Q: What does r²SCAN give for ZrRb2Cl2I4 [C2/m] (+0.5% biaxial strain in the (001) plane) (remark: without LO-TO splitting)?
A: The highest optical phonon frequency at Γ is 307 cm⁻¹.

Task: estimate the HSE result for In4NiPd2 [R-3m] (remark: without LO-TO splitting).
Answer: highest optical phonon frequency at Γ 194 cm⁻¹

Task: estimate the rVV10 result for Sn3ZrSe8 [P2/m] (remark: without LO-TO splitting).
Answer: highest optical phonon frequency at Γ 229 cm⁻¹

Task: estimate the optB88-vdW result for stannite SnCdAg2Se4 (+4.5% biaxial strain in the (110) plane) (remark: without LO-TO splitting).
Answer: highest optical phonon frequency at Γ 197 cm⁻¹

Task: estimate the PBEsol0 result for rhombohedral Al4C3 [R-3m] (+1.8% shear strain between [0001] and [11-20]) (remark: without LO-TO splitting).
Answer: highest optical phonon frequency at Γ 901 cm⁻¹
When unstrained Al4C3 (R-3m) is measured, the highest zone-centre phonon is 864.4 cm⁻¹ (powder, Raman).

Task: estimate the DFT-LDA result for ZnCd3Se4 [I-42m] (remark: without LO-TO splitting).
Answer: highest optical phonon frequency at Γ 219 cm⁻¹

Task: estimate the r²SCAN result for InAg2BS4 [I-4] (remark: without LO-TO splitting).
Answer: highest optical phonon frequency at Γ 595 cm⁻¹

Q: What does r²SCAN give for Al2NP [R3m] (at 10 GPa) (remark: without LO-TO splitting)?
A: The highest optical phonon frequency at Γ is 710 cm⁻¹.

Task: estimate the r²SCAN result for SnNiF6 [R-3] (remark: without LO-TO splitting).
Answer: highest optical phonon frequency at Γ 612 cm⁻¹

Q: What does vdW-DF2 give for CdGeSe2 [P4/mmm] (remark: without LO-TO splitting)?
A: The highest optical phonon frequency at Γ is 116 cm⁻¹.

Q: What does r²SCAN give for ZrNa2Cs2S3Se [P1] (on the lattice of Cs2Ag2ZrS3Se) (remark: without LO-TO splitting)?
A: The highest optical phonon frequency at Γ is 392 cm⁻¹.

Q: What does PET-MAD-S 1.6 (machine-learned potential) give for SnGeSi4 [P3m1] (+1.6% uniaxial strain along [0001]) (remark: without LO-TO splitting)?
A: The highest optical phonon frequency at Γ is 486 cm⁻¹.